Simulation summary

When Ga2AlAs3 (P3m1) (+1.2% biaxial strain in the (0001) plane) is calculated with PET-OMat-S (machine-learned potential), the volume is 24 A^3/atom.
When AlAsO4 (I-4) (+3% biaxial strain in the (001) plane) is calculated with HSE06 hybrid DFT, the theoretical min. direct gap is 6.409 eV, the strain energy per atom is 2.804 meV per atom and the avg. in-plane stress (+ = tension) is 1.111 GPa.
When unstrained ZnSe (F-43m) is measured, the band gap is 2.7 eV (bulk). When zincblende ZnSe (No. 216) (uniaxial strain ε = +3% along [001]) is calculated with HSE06 hybrid DFT, the theoretical energy band gap is 2.3 eV.
We ran PET-MAD-S 1.6+D3(BJ) (machine-learned potential) on monoclinic Sc4Se3STe2 (No. 5) (+1% isotropic strain within the (010) plane) and found that its strain energy per atom is 2.020 meV per atom and its avg. in-plane stress (+ = tension) is 1.228 GPa.
We ran HSE06 hybrid DFT on tetragonal TaNi (No. 123) (remark: without LO-TO splitting) and found that its highest Γ-point phonon frequency is 218 cm⁻¹.
We ran HSE06 hybrid DFT on trigonal MgAs2O6 (No. 162) and found that its theoretical min. direct gap is 5.332 eV.
We ran HSE06 hybrid DFT on Cu2SnSiS4 (I-42m) and found that its theoretical energy band gap is 1.2 eV.
We ran GGA-PBEsol on orthorhombic InAlSb2 (No. 65) and found that its direction-averaged ω_p is 7.794 eV and its bulk resistivity × MFP, directional mean is 9.420 10⁻¹⁶ Ω m².
When Ni2PtAg3Bi6 (R-3) (+1% biaxial strain in the (0001) plane) is calculated with HSE06 hybrid DFT, the theoretical energy band gap is 0.0 eV.
When monoclinic InAl2GaBAs5 (No. 8) is calculated with HSE06 hybrid DFT, the theoretical density is 4.759 g cm⁻³, the average nearest-neighbor distance is 2.327 angstrom, the a-axis length is 20.66 angstrom, the length of lattice vector b is 3.919 angstrom, the length of lattice vector c is 5.583 angstrom and the conventional unit cell angle β is 105.6 degrees.
When orthorhombic V6Mo3W (No. 38) is calculated with PET-OMAD-S (machine-learned potential), the G_H is 40.68 GPa, the VRH Young's modulus is 114.5 GPa, the highest phonon frequency at q = 0 for the cell used in the calculation is 278.9 cm⁻¹, the energy of mixing ΔE_mix (reference states: V3W2 and V3Mo2, both in space group I4/mmm) is 1.048 meV per atom, the Poisson's ratio ν_H in the Hill approximation is 0.407 and the polycrystalline longitudinal sound velocity is 5.281 km s⁻¹.
Experiment gives Ag (P63/mmc) a volume of 17.81 Å³/atom (diffraction). We ran r2SCAN meta-GGA on 2H-Ag and found that its volume is 17 A^3/atom.
When ilmenite NiTiO3 (No. 148) (-1.5% strain along the [0001] axis, no transverse cell relaxation) is calculated with rigid-ion Morse (force field) (remark: not the ground state), the strain energy per atom is 2.162 meV per atom and the uniaxial stress σ (positive in tension) is -4.483 GPa.
We ran r2SCAN meta-GGA on Au3AgZn4 (R-3m) (at 10 GPa) and found that its volumetric strain is -6.383 %.
When monoclinic ScPb (No. 11) is calculated with r2SCAN meta-GGA, the a-axis length is 4.266 angstrom, the length of lattice vector b is 4.252 angstrom, the length of lattice vector c is 5.945 angstrom, the theoretical density is 8.319 g cm⁻³, the average nearest-neighbor distance is 2.980 angstrom and the mean Pb–neighbor distance (9 nearest neighbors) is 3.126 angstrom.
We ran GGA-PBEsol on α-Sr2VO4 (I4/mmm) (+0.8% biaxial strain in the (100) plane) and found that its total magnetic moment per atom is 0.1 μB per atom.
When rhombohedral CdZn4O5 (No. 160) is calculated with GGA-PBEsol, the compression modulus is 133 GPa.
When Ca4SeTe3 (Cmmm) is calculated with r2SCAN meta-GGA, the formation energy is -2.0 eV atom⁻¹.
We ran GGA-PBEsol on hexagonal SrPt2Hg3 (No. 191) (in the SrPt2Zn3 lattice) and found that its density of electronic states g(E) within roughly 0.2 eV on either side of the Fermi level is 0.379 states/eV per atom.
When orthorhombic In3GaNAs3 (No. 38) is calculated with r2SCAN meta-GGA, the density of electronic states g(E) within roughly 0.2 eV on either side of the Fermi level is 0.160 states/eV per atom.
When tetragonal Zr2MoAg (No. 123) is calculated with GGA-PBEsol, the volume is 19 A^3/atom.
When WAl (P4/nmm) (on the lattice of WSi) is calculated with r2SCAN meta-GGA, the average nearest-neighbor distance is 2.614 angstrom and the mean bond length between the Al site and its 14 nearest neighbours is 2.812 angstrom.
When tetragonal Ti2Cu2Si2AsP (No. 99) is calculated with r2SCAN meta-GGA, the theoretical energy band gap is 0.0 eV.
We ran r2SCAN meta-GGA on Heusler TiNi2Ga and found that its theoretical energy band gap is 0.0 eV.
We ran DFT-LDA on rhombohedral SrBi2O4 (No. 166) and found that its lowest zone-center optical phonon frequency (negative if imaginary) is 44.30 cm⁻¹.
We ran GGA-PBEsol on monoclinic Ti4S3O3 (No. 5) and found that its volume is 14 A^3/atom.
When rhombohedral Ta2NiAl3 (No. 166) is calculated with HSE06 hybrid DFT (remark: without LO-TO splitting), the highest Γ-point phonon frequency is 552 cm⁻¹.
When tetragonal Y3Ru2In (No. 123) (-2% isotropic strain within the (110) plane) is calculated with r2SCAN meta-GGA, the a-axis length is 3.463 angstrom, the length of lattice vector c is 10.74 angstrom, the theoretical density is 7.532 g cm⁻³, the average nearest-neighbor distance is 2.931 angstrom, the shortest Y nearest-neighbour distance is 2.862 angstrom and the longest Y bond length in the first coordination shell is 3.463 angstrom.
When rocksalt PbSe (No. 225) (+1% equibiaxial strain in (110), other strain components zero) is calculated with r2SCAN+rVV10, the lowest zone-center optical phonon frequency (negative if imaginary) is 23.83 cm⁻¹.
When NiAs-type SnCu (P63/mmc) (+2% biaxial strain in the (0001) plane, other dimensions held) is calculated with HISS, the density of electronic states g(E) within roughly 0.2 eV on either side of the Fermi level is 0.258 states/eV per atom and the ⟨v_F⟩ is 13.96 10⁵ m/s.
When orthorhombic W2PtPd3 (No. 25) is calculated with GGA-PBEsol, the formation energy is -0.2 eV atom⁻¹.
When hexagonal ZnWN2 (No. 186) is calculated with HSE06 hybrid DFT, the formation energy is -0.3 eV atom⁻¹.